pyrite-type PdSe<sub>2</sub>(001) surface, 6.3 Å thin film by DFT (PBEsol) -> work function 5.2 eV; vs measured: PdSe2 (puckered pentagonal layered, Pbca): work function 4.88 eV (film, 20 layers, Kelvin probe force microscopy)
WTiO<sub>4</sub>(010) surface (Cmmm), 3.4 Å thin film by optB88-vdW -> work function 4.9 eV
CuAl3 (P-3m1), (10-10) surface, 9.6 Å film by DFT (PBE) -> work function 4.0 eV
TiVGeSi<sub>3</sub>(100) surface (C2), 6.3 Å thin film by WC -> work function 4.2 eV
MnCoSi(100) surface (Pnma), 8.4 Å thin film by BLYP -> work function 3.3 eV
CoNiB<sub>2</sub>(010) surface (Amm2), 4.3 Å thin film by DFT (PBEsol) -> work function 4.9 eV
Fe<sub>3</sub>Co<sub>2</sub>Ni(110) surface (P4/mmm), 8.1 Å thin film by DFT (PBE) -> work function 4.8 eV
anti-CdI2-type CTa<sub>2</sub>(11-20) surface, 6.2 Å thin film by DFT (PBEsol) -> work function 3.7 eV
Cu<sub>2</sub>CdSn(11-20) surface (P-6m2), 4.2 Å thin film by DFT (PBE) -> work function 4.2 eV
Ag2CuAl2 (Immm), (001) surface, 20.4 Å film by AM05 -> work function 3.9 eV
Ru<sub>2</sub>Al<sub>3</sub>(001) surface (I4/mmm), 7.1 Å thin film by DFT (PBEsol) (remark: doubtful: the k-mesh, or the interpolation on it, may be too coarse) -> work function 3.4 eV
Mn<sub>3</sub>FeTe<sub>4</sub>(10-10) surface (P-3m1), 3.5 Å thin film by optB88-vdW -> work function 4.6 eV